Simulation summary

formula, symmetry, case, method, result, measured
TiPtS2Se2, P2/m, using the SnPtS2Se2 cell parameters, PBE+D3(BJ), G_VRH 17.59 GPa; Hill Young's modulus E_H 42.59 GPa, -
Cs2NaInF6, Fm-3m, -, LDA, G_VRH 27.83 GPa; Hill Young's modulus E_H 71.15 GPa; elastic constant C11 97.78 GPa; elastic constant C12 31.36 GPa; elastic constant C44 24.73 GPa, -
Co6AgNi, P-6m2, -, EAM (force field), G_VRH 54.63 GPa; Hill Young's modulus E_H 147.6 GPa; elastic constant C11 226.2 GPa; elastic constant C12 137.8 GPa; elastic constant C13 114.8 GPa; elastic constant C33 296.9 GPa, -
ordered Ba0.5Sr0.5AlAs, Pm, -, MACE-MPA-0 (machine-learned potential), G_VRH 19.90 GPa; Hill Young's modulus E_H 51.75 GPa, -
Li2ZrSeO6, R3, -, PET-OMat-S+D3(BJ) (machine-learned potential), G_VRH 89.25 GPa; Hill Young's modulus E_H 220.9 GPa; elastic constant C11 252.8 GPa; elastic constant C12 59.50 GPa; elastic constant C13 98.56 GPa; elastic constant C33 247.8 GPa, -
CoPt, Imm2, -, EAM (force field), G_VRH 66.69 GPa; Hill Young's modulus E_H 182.7 GPa, "CoPt (phase not stated): Young's modulus = 196.13 GPa (tempered after quenching, partly ordered)"
tin carbide, Fm-3m, -, PET-MAD-S 1.6 (machine-learned potential), G_VRH 111.5 GPa; Hill Young's modulus E_H 269.9 GPa; elastic constant C11 265.0 GPa; elastic constant C12 100.6 GPa; elastic constant C44 136.7 GPa, -
ZrSSe, R3m, on the lattice of SnSSe, PET-OMat-S (machine-learned potential), G_VRH 22.42 GPa; Hill Young's modulus E_H 55.15 GPa; elastic constant C11 67.17 GPa; elastic constant C12 18.18 GPa; elastic constant C13 15.86 GPa; elastic constant C33 72.09 GPa, -
cubic perovskite STO, -, -, MACE-MPA-0 (machine-learned potential), G_VRH 108.2 GPa; Hill Young's modulus E_H 268.9 GPa; elastic constant C11 313.9 GPa; elastic constant C12 103.9 GPa; elastic constant C44 110.5 GPa, "shear modulus = 116.8 GPa, Young's modulus = 285 GPa, C11 = 322 GPa (cubic perovskite, resonant ultrasound spectroscopy), C12 = 103 GPa (cubic perovskite), C44 = 122 GPa (cubic perovskite)"
zincblende magnesium sulphide, -, -, r2SCAN, G_VRH 21.12 GPa; Hill Young's modulus E_H 56.72 GPa; elastic constant C11 75.24 GPa; elastic constant C12 52.55 GPa; elastic constant C44 31.99 GPa, -
ordered CuIn0.5Al0.5O2, P-3m1, -, WC, G_VRH 40.54 GPa; Hill Young's modulus E_H 111.4 GPa; elastic constant C11 195.6 GPa; elastic constant C12 83.26 GPa; elastic constant C13 108.4 GPa, -
TaMo2N3, P-3m1, -, PET-MAD-S 1.6 (machine-learned potential), G_VRH 176.6 GPa; Hill Young's modulus E_H 440.8 GPa; energy difference ΔE with respect to the P-6m2 ordered configuration -3.429 meV per atom, -